Calculated properties

According to r²SCAN, trigonal Ti3B16O6N16 in P-3, no. 147 has an atomic volume of 10.0 Å³/atom. According to GGA-PBEsol, monoclinic Cs2Na10Pt13Cu10 in C2/m, no. 12 has an atomic volume of 18.9 Å³/atom. According to r²SCAN+rVV10, cubic ordered Rb0.75Li0.25Si in P213, no. 198 has an atomic volume of 31.8 Å³/atom. According to r²SCAN, Li2NH in Pnma has an atomic volume of 8.3 Å³/atom. According to GGA-PBEsol, cubic NaReO3 in Pm-3m, no. 221 has an atomic volume of 11.3 Å³/atom. According to r²SCAN, monoclinic Tl2HfO3 in P21/m, no. 11 has an atomic volume of 22.4 Å³/atom. At the r²SCAN level, hexagonal Ca3SbN in P63/mmc, no. 194 (spin-paired calculation) shows an atomic volume of 23.4 Å³/atom. As measured, Ca3SbN (Pm-3m) has a volume of 22.87 Å³/atom (diffraction). At the r²SCAN level, rhombohedral ordered AlSe0.5S0.5 in R3m, no. 160 shows an atomic volume of 24.4 Å³/atom.